compound; space group; system; theory; remark; volume [Å³/atom]; measured
La2AlNiO6; P4/mmm, tetragonal; -; PBEsol; -; 10.8; -
PtMn; P4/mmm; -; PET-OMat-S (machine-learned potential); doubtful: it relaxed to a cell whose proportions differ from the given one's by over 8%; 15.0; volume 13.79 Å³/atom (diffraction)
ZrS2; Pca21; +1.5% uniaxial strain along [100]; PBEsol; -; 19.5; -
zinc blende ZnS; F-43m, cubic; (111) in-plane biaxial strain of +0.5%; PBEsol; -; 19.4; unstrained ZnS (F-43m): volume 19.84 Å³/atom (diffraction)
Al4Sb3As; P-43m, cubic; -; PET-OMat-S (machine-learned potential); -; 28.5; -
Ba2YInSe5; Cmc21, orthorhombic; (001) in-plane biaxial strain of +3%; PET-OMat-S (machine-learned potential); -; 32.0; unstrained Ba2YInSe5 (Cmc21): volume 29.37 Å³/atom (153 K, diffraction)
antifluorite disodium telluride; -; -; LDA; -; 30.0; volume 32.42 Å³/atom (diffraction)
CuAu-ordered InGaSb2; P-4m2, tetragonal; -; PET-MAD-S 1.6 (machine-learned potential); -; 31.9; -
La11MnNi3Ge6; Cm; -; PBE; -; 26.6; -
TiCuAl4; Amm2, orthorhombic; -; EAM (force field); -; 16.1; -
Co6MoSi6; P6/mmm, hexagonal; -; PET-OMat-S (machine-learned potential); -; 11.7; -
Nb2C; P-3m1; at 12 GPa; LAK; -; 13.8; -
BaVCrO4; Pmmn; -; PBE+U; -; 14.2; -
InGa2AlAs4; P-4m2, tetragonal; [100] axis strained uniaxially by -1.2%; GFN1-xTB (tight binding); -; 23.8; -
cuprite red copper oxide; -; (110) in-plane biaxial strain of +2.4%; PBEsol+D3(BJ); -; 12.4; unstrained Cu2O (Pn-3m): volume 12.97 Å³/atom (diffraction)
ZrSe3; P21/m; +1.5% uniaxial strain along [100]; rev-vdW-DF2; -; 24.1; unstrained ZrSe3 (P21/m): volume 23.89 Å³/atom (diffraction)
HfWN; P31m, trigonal; -; LDA; -; 13.0; -
VOCl (vanadium oxymonochloride); Pmmn, orthorhombic; (001) in-plane biaxial strain of +0.75%; r2SCAN+rVV10; -; 16.4; unstrained VOCl (Pmmn): volume 16.44 Å³/atom (diffraction)
VGe3; Pm-3n; +2.4% uniaxial strain along [111]; SCAN; doubtful; 16.2; -
VFeN2; P-4m2, tetragonal; [100] axis strained uniaxially by -2%; PBEsol; -; 9.8; -
body-centered cubic molybdenum; -; -; SevenNet-l3i5 (machine-learned potential); -; 15.9; volume 15.59 Å³/atom (diffraction)
1T-SnSSe; -; (0001) in-plane biaxial strain of -1.6%; PET-OMat-S+D3(BJ) (machine-learned potential); -; 23.7; -
MoSTe; P-3m1, trigonal; (0001) in-plane biaxial strain of -0.8%; PBE+D3(BJ); -; 20.3; -
NbFeCoSi; F-43m, cubic; [110] axis strained uniaxially by +1.5%; PBEsol; -; 12.3; -
TaNbAsP; Imm2, orthorhombic; -; PBEsol; -; 16.3; -
HfSn2S6; C2/m, monoclinic; under an applied pressure of 1.5 GPa; PBE+D3(BJ); -; 21.5; -
L10 FePt; P4/mmm; -; PBEsol; -; 13.4; volume 13.80 Å³/atom (diffraction)
Ge4SeTe3; C2/m, monoclinic; -; PET-OMAD-S (machine-learned potential); -; 24.6; -
MgZn2O3; P3m1, trigonal; (0001) in-plane biaxial strain of +1.5%; PBEsol; -; 12.0; -
TaNbO5; P2/m, monoclinic; (100) in-plane biaxial strain of -1%; PBEsol; -; 12.1; -
Cr3TlB4; Pmmm, orthorhombic; -; PBEsol; -; 9.7; -
CoAlNi; P3m1, trigonal; -; EAM (force field); doubtful: it relaxed to a cell whose proportions differ from the given one's by over 8%; 12.6; -